Computed values

Calculations on Sc2In2AlN5 (C2/m) (+0.75% uniaxial strain along [010]) with DFT (PBEsol) yield a volume of 11.3 Å³ per atom. Calculations on titanium dioxide (P6422) (-3% biaxial strain in the (0001) plane) with SevenNet-0 (machine-learned potential) yield a volume of 19.7 Å³ per atom. When unstrained TiO2 (P42/mnm) is measured, the volume is 10.39 Å³/atom (300 K, diffraction). Calculations on ThAu2 (P6/mmm) (at 1.5 GPa) with r2SCAN+SOC yield a volume of 22.3 Å³ per atom. Experiment gives ThAu2 (P6/mmm) at ambient pressure a volume of 22.06 Å³/atom (diffraction). Calculations on magnesium cobaltite (Pmmn) with r2SCAN+rVV10 yield a volume of 9.4 Å³ per atom.